Benchmark for Ce2SbO2 (I4/mmm)

Volume: experiment: 22.05 Å³/atom (diffraction) | calculated: r2SCAN 20.58 Å³/atom; SevenNet-0 (machine-learned potential) 20.41 Å³/atom; PBEsol 19.49 Å³/atom
Lattice constant c: experiment: 13.697 Å (diffraction) | calculated: PBEsol 12.58 Å
Lattice constant a: experiment: 4.012 Å (diffraction) | calculated: PBEsol 3.936 Å